Compound & Symmetry & Case & experimental value & Functional & Remark & Computed electronic band gap [eV] \\
\hline
rhombohedral Bi2Te2Se & R-3m, No. 166 & freestanding sheet, thickness of 2 layers & bulk Bi2Te2Se (kawazulite, rhombohedral tetradymite-type, R-3m): band gap = 0.3 eV (single crystal, 295 K, infrared reflectance with Kramers-Kronig analysis) & PBE+D3(BJ) & - & 0.50 \\
orthorhombic TaFeP & Pnma, No. 62 & - & - & LDA & - & 0.00 \\
orthorhombic YCoC2 & Amm2, No. 38 & - & - & r²SCAN & - & 0.00 \\
hexagonal KSrCO3F & P-6m2, No. 187 & (11-20) facet, 5.2 Å thick film & bulk KSrCO3F (P-6m2): optical gap = 6.36 eV (single crystal, UV transmission cut-off wavelength) & PBE & - & 3.46 \\
InAlO3 & Imma & - & - & PBE0@PBE & - & 3.88 \\
monoclinic In2GaAlP4 & Cm, No. 8 & (010) facet, 4.0 Å thick film & bulk Al0.25Ga0.25In0.5P (alloy, F-43m): band gap = 2.25 eV (disordered alloy, at direct-indirect crossover composition) & PBE & - & 2.01 \\
In2TeSe & Cm & sheet, 2 layers & - & HSE06@PBE & - & 1.52 \\
rhombohedral InGaAsSb & R3m, No. 160 & (11-20) facet, 4.3 Å thick film & - & LDA & - & 1.30 \\
monoclinic PbSi5Ge3C3 & Cm, No. 8 & - & - & PBEsol & - & 0.00 \\
alpha-cristobalite-like CO2 & P41212 & (100) surface, 4.1 Å film & - & HSE06@PBE & - & 6.87 \\
anatase-type SnO2 & - & (100) facet, 8.0 Å thick film & bulk SnO2 (P42/mnm): optical gap = 3.63 eV (powder, diffuse reflectance) & HSE06@PBE & - & 3.30 \\
zinc-blende AlP & F-43m & (110) surface, 7.8 Å film & bulk AlP (F-43m): band gap = 2.42 eV (298 K) & PBE+D3(BJ) & - & 1.39 \\
La2O2Bi2SeS3 & - & freestanding sheet & - & PBE & - & 0.75 \\
t-ZrO2 & - & (100) facet, 5.4 Å thick film & bulk ZrO2 (tetragonal, P42/nmc): band gap = 5.8 eV & PBE & - & 2.61 \\
trigonal GaAlInP3 & P3m1, No. 156 & (11-20) facet, 5.9 Å thick film & - & PBEsol & - & 0.52 \\
trigonal K2Pb2PSb & P3m1, No. 156 & - & - & HSE06@PBE & doubtful: the step to a band edge, which was taken from another method's bands, may not hold here & 0.52 \\
rhombohedral BiSbSe2Te & R3m, No. 160 & freestanding sheet, 1 monolayer & bulk BiSbSe2Te (alloy, R-3m): band gap = 0.26 eV (5 K, onset of infrared transmittance) & r²SCAN+D3(BJ) & - & 1.07 \\
ottemannite Sn2S3 & Pnma & (010) surface, 3.8 Å film & bulk Sn2S3 (Pnma): band gap = 1.1 eV (single crystal, XPS and inverse photoemission) & HSE06@PBE & - & 3.07 \\
orthorhombic Cs2MnH3F3 & Fmm2, No. 42 & - & - & HSE06 & - & 3.11 \\
cerussite (PbCO3) & - & (001) facet, 17.1 Å thick film & bulk PbCO3 (Pnma): band gap = 4.4 eV & PBE & - & 3.24 \\
hexagonal KS & P-62m, No. 189 & - & - & HSE06@PBE & - & 2.53 \\
B1 ZrN & - & (001) facet, 11.5 Å thick film & bulk ZrN (Fm-3m): band gap = 0 eV (a metal, no gap) & RPBE & - & 0.00 \\
orthorhombic CdAs & Pbca, No. 61 & (010) facet, 11.7 Å thick film & - & HSE06@PBE & - & 0.90 \\
trigonal VSe2 & P-3m1, No. 164 & freestanding sheet, thickness of 3 layers & - & PBE+D3(BJ) & not the ground state & 0.00 \\